Computed values

crystal & symmetry & case & theory & remark & result & lab value \\
\hline
GaTlPAs & R3m, rhombohedral & (11$\bar{2}$0) face, thickness t = 6.2 Å & PBE+D3(BJ) & - & electron affinity 4.6 eV & - \\
wurtzite SnC & P63mc & (11-20) surface, 5.3 Å film, hydrogen-capped & PBEsol & - & electron affinity 2.1 eV & - \\
InSbSe2Te & - & Sn substituting for Sb in a sheet, 14.3% Sn & HSEsol & doubtful: the step to a band edge, which was taken from another method's bands, may not hold here & calculated widest gap near the Fermi level 0.559 eV; calculated gap between filled and empty levels 0.172 eV & - \\
3R-MoSe$_{2}$ & R3m, rhombohedral & As substituting for Se ($\mathrm{As_{Se}}$) (site 2 of 2), 1 out of 24 & rev-vdW-DF2 & - & substitution energy 1.4 eV & - \\
AgCd & P$\bar{6}$m2, hexagonal & - & MACE-MPA-0 (machine-learned potential) & - & volume 20 Å³/atom & AgCd (Pm-3m): volume = 18.46 Å³/atom (diffraction) \\
HgCd$_{3}$Te$_{4}$ & R3m, rhombohedral & P substituting for Te ($\mathrm{P_{Te}}$) (site 1 of 4), 1 out of 16 & PBE+D3(BJ) & doubtful: it includes the strain energy of another functional's geometry & substitution energy 1.5 eV & - \\
HfSnSe4 & C2/m & - & PBE+D3(BJ) & - & lattice constant a 13.64 Å; lattice constant b 3.758 Å; lattice constant c 6.665 Å; density 6.754 g/cm³; mean distance to the nearest neighbour 2.690 Å; β of the conventional cell 118.0 ° & - \\
Pb$_{4}$Te$_{3}$Se & - & sheet & rev-vdW-DF2 & - & formation energy -0.3 eV/atom & - \\